Calculated properties

- trigonal Al3BN2P2 (space group P3m1): SevenNet-l3i5 (machine-learned potential) volume 12.9 Å³/atom
- CaNi3Si2 (space group P6/mmm), +1% biaxial strain in the (10-10) plane: r2SCAN volume 14.0 Å³/atom
- monoclinic CdAsP (space group C2), P = 1.5 GPa: SCAN+rVV10 volume 20.4 Å³/atom
- monoclinic C28H10F8Te4 (space group P2_1/c): HSE06+D3 volume 12.9 Å³/atom
- monoclinic KZn2I5 (space group C2): r2SCAN volume 41.6 Å³/atom
- rhombohedral TaV2C2 (space group R-3m): PET-MAD-S 1.6 (machine-learned potential) volume 11.0 Å³/atom
- hexagonal FeSe (iron selenide) (space group P6_3/mmc): MACE-MPA-0 (machine-learned potential) volume 16.0 Å³/atom [expt.: volume 17.02 Å³/atom (diffraction)]
- B2 strontium telluride: LDA volume 31.4 Å³/atom